DFT results

We ran HSE06@PBE on the (0001) surface of alpha-quartz SiO2 (P3121) (7.4 Å film) and found that its calculated minimum direct band gap is 5.359 eV. As measured, bulk SiO2 (P42/mnm) has an optical gap of 8.75 eV (single crystal, 290 K, optical absorption threshold).
When a sheet of As2S3 (P21/c) (2 layers) is calculated with PBE+D3(BJ), the average nearest-neighbor distance is 2.286 angstrom, the thickness excluding van der Waals radii is 7.577 angstrom and the average spacing between neighboring layers is 4.736 angstrom.
We ran GGA-PBE on β-molybdenum digermanide(110) surface (I4/mmm) (4.7-Å-thick slab) and found that its specific surface energy is 1.60 J m-2.
We ran r2SCAN+rVV10 on the In_Sn defect in tetragonal tin(II) oxide (1 out of 16) and found that its lattice parameter a is 3.773 angstrom, its c-axis length is 4.738 angstrom, its doped-site bond distance d_avg, averaged over the 4 nearest neighbours is 2.316 angstrom and its relative change in volume per atom is -1.541 %.
We ran GGA-PBE on a (11-20)-oriented slab of LuLa (≈11 Å thick, La → Sc substitution at the outermost La sites) and found that its average DOS within approximately ±0.2 eV of the Fermi level is 1.862 states/eV per atom.
We ran GGA-PBEsol on the Cd_Zn defect (site 2 of 4) in monoclinic MgZn2O3 (Cm) (1 out of 12) and found that its lattice parameter a is 11.84 angstrom, its cell parameter along the b axis is 3.279 angstrom, its c-axis length is 7.693 angstrom, its doped-site bond distance d_avg, averaged over the 4 nearest neighbours is 2.169 angstrom and its relative change in volume per atom is 1.838 %.
We ran GGA-PBE on the v_Co^0 defect in A15 V3Co (Co-rich limit, 32-atom supercell) (remark: doubtful: it includes the strain energy of another functional's geometry) and found that its ΔEf is 3.54 eV.
We ran r2SCAN+D3(BJ) on tetragonal Ga2AlN3 (I-4m2) and found that its calculated largest gap near EF is 2.709 eV and its calculated ε(lowest unoccupied) − ε(highest occupied) is 2.709 eV. In the lab, Ga2AlN3 (alloy, P63mc) shows a band gap of 4.09 eV (film, photoluminescence peak).
We ran GGA-PBEsol on the (100) surface of In2AlAs3 (I-4m2) (8.4 Å film) and found that its ionization energy is 5.02 eV.
We ran PBE+D3(BJ) on monoclinic BiSbN2F2 (C2/c) and found that its lattice parameter a is 7.164 angstrom, its cell parameter along the b axis is 11.76 angstrom and its c-axis length is 5.493 angstrom.
When a sheet of CdCl2 (R-3m) (3 layers) is calculated with rVV10, the CBM effective mass is 0.37 m_e.
We ran r²SCAN on Ga4SbAs3 (P-43m) (remark: doubtful: it includes the strain energy of another functional's geometry) and found that its ΔEf is -0.37 eV/atom.
We ran GGA-PBE on a neutral Al vacancy in YInAlN3 (P3m1) (24-atom cell) and found that its average outward relaxation of the first-neighbor shell around the defect is 0.167 angstrom and its greatest distance moved by any host atom is 0.202 angstrom.
We ran GGA-PBE on the Ti_Nb defect in monoclinic TaNbO5 (Pm) (1 out of 4) and found that its calculated largest gap near EF is 1.824 eV and its calculated ε(lowest unoccupied) − ε(highest occupied) is 0.000 eV.
When the N_O defect (next to 2 Al and 2 Sc) in rhombohedral scandium orthoaluminate (ScAlO3) (R32) (1 out of 24) is calculated with GGA-PBE, the lattice parameter a is 5.108 angstrom, the c-axis length is 13.74 angstrom, the doped-site bond distance d_avg, averaged over the 4 nearest neighbours is 2.048 angstrom and the relative change in volume per atom is 0.583 %.
When orthorhombic Th2CeO6(001) surface (Immm) (5.8-Å-thick slab) is calculated with HSE, the calculated band gap is 3.11 eV.